DFT results

formula, space group, system, theory, remark, result, experiment
monoclinic CrMnSi2, P21, uniaxially strained by +1% along [010], GGA-PBE, -, electronic density of states near the Fermi level (within about 0.2 eV) 0.793 states/eV per atom; spin polarization near EF 1.57 %; largest atomic spin magnetic moment 1.249 Bohr magnetons; elastic strain energy 1.133 meV atom⁻¹; tension-positive uniaxial stress 2.958 GPa, -
monoclinic O4ScTa, P21, uniaxially strained by +0.5% along [100], GGA-PBE, -, length of lattice vector a 5.084 Å; b-axis lattice constant 5.089 Å; length of lattice vector c 5.272 Å; density ρ 7.166 g/cm3; average nearest-neighbor distance 2.028 Å; distance from oxygen to the closest atom in its first coordination shell 1.960 Å, -
tetragonal CuO4Y2, I4/mmm, at a pressure of 6 GPa, GGA-PBEsol, -, length of lattice vector a 3.791 Å; length of lattice vector c 11.36 Å; density ρ 6.212 g/cm3; average nearest-neighbor distance 2.073 Å; distance from copper to the closest atom in its first coordination shell 1.895 Å; maximum distance from Cu to its first-shell neighbors 1.895 Å, "CuO4Y2 (I4/mmm) at ambient pressure: a = 3.86, c = 11.72 Å (powder, X-ray diffraction)"
trigonal As2CoNi, P-3m1, -, GGA-PBE, -, length of lattice vector a 3.608 Å; length of lattice vector c 5.015 Å; density ρ 7.856 g/cm3; average nearest-neighbor distance 2.419 Å; distance from nickel to the closest atom in its first coordination shell 2.457 Å; maximum distance from Ni to its first-shell neighbors 2.508 Å, -
monoclinic ordered Mg0.5Zn0.5S, Cm, +1.2% isotropic strain within the (001) plane, r2SCAN meta-GGA, -, maximum distance from Zn to its first-shell neighbors 2.368 Å; lattice strain perpendicular to the (001) planes -0.916 %, -
hexagonal Fe2Mo, P63/mmc, -, EAM (force field), -, average volume per atom 13.1 Å³ per atom, -
tetragonal LaMn2Si2, I4/mmm, -, revPBE, -, electronic density of states near the Fermi level (within about 0.2 eV) 0.586 states/eV per atom; spin polarization near EF -6.92 %; largest atomic spin magnetic moment 1.877 Bohr magnetons, "ordered moment = 2.74 μB (for Mn, 4.2 K, neutron powder diffraction)"
tetragonal BiCoS3, P4mm, uniaxially strained by +1% along [001], r2SCAN meta-GGA, -, electronic density of states near the Fermi level (within about 0.2 eV) 0.747 states/eV per atom, -
Al2H8Mg, -, freestanding sheet, LAK, -, theoretical lowest direct bandgap 5.392 eV, -
willemite-II N4Si3, -, shear strain of +2.25% between the [001] and [110] directions, r2SCAN+D4, -, theoretical lowest direct bandgap 4.764 eV, "unstrained N4Si3 (cubic spinel, Fd-3m): band gap = 4.8 eV (powder, soft X-ray absorption and emission spectroscopy)"
tetragonal ordered Cd0.2Mg0.8O, I-4m2, -, DFT-LDA, doubtful, harmonic mean of the directional hole effective masses 1.369 m_e, -
orthorhombic GeInSr, Pnma, uniaxially strained by +1% along [100], revPBE, -, electronic density of states near the Fermi level (within about 0.4 eV) 0.342 states/eV per atom, -
monoclinic Hf3N7Zr4, C2/m, +2% isotropic strain within the (100) plane, GGA-PBE, -, electronic density of states near the Fermi level (within about 0.4 eV) 0.334 states/eV per atom; elastic strain energy 12.92 meV atom⁻¹; half-trace of the in-plane stress tensor (compression negative) 8.757 GPa, -
As, Imma, at 2 GPa, optB88-vdW, -, theoretical band gap 0.00 eV, As (grey amorphous) at ambient pressure: band gap = 1.2 eV (300 K)
rhombohedral C6Si5Sn, R3, -, r2SCAN meta-GGA, -, theoretical lowest direct bandgap 3.034 eV, -
trigonal Nb2S8SnTi, P3m1, -, PBE+D3(BJ), -, average volume per atom 19.4 Å³ per atom, -
cubic Cu6NiPt, Fm-3m, -, r2SCAN meta-GGA, -, average volume per atom 11.9 Å³ per atom, -
tetragonal GeSSnTe, P4/mmm, at a pressure of 3 GPa, r2SCAN meta-GGA, -, average volume per atom 24.6 Å³ per atom, -
tetragonal LaMnRuSi2, I-4m2, -, r2SCAN meta-GGA, -, total magnetic moment per atom 0.53 μB per atom, -
trigonal C2SbTa, P3m1, -, GGA-PBE, -, density ρ 7.883 g/cm3; average nearest-neighbor distance 2.150 Å; length of lattice vector a 3.578 Å; length of lattice vector c 12.42 Å; average distance from the Sb site to its first coordination shell 2.249 Å, -
tetragonal CuO, P42/mmc, uniaxially strained by +2% along [110], PET-MAD-S 1.6 (machine-learned potential), -, elastic strain energy 0.152 meV atom⁻¹; tension-positive uniaxial stress 0.238 GPa, -
tetragonal FeLaPtSi2, I-4m2, -, RPBE, -, ΔEf -0.79 eV per atom, -
monoclinic CeHf3Si4, Pm, uniaxially strained by +0.5% along [100], r2SCAN meta-GGA, -, length of lattice vector a 5.392 Å; b-axis lattice constant 3.802 Å; length of lattice vector c 7.182 Å; density ρ 8.887 g/cm3; average nearest-neighbor distance 2.614 Å; distance from cerium to the closest atom in its first coordination shell 2.837 Å, -
rhombohedral N2SrZr, R-3m, -, GGA-PBEsol, -, average volume per atom 14.3 Å³ per atom, -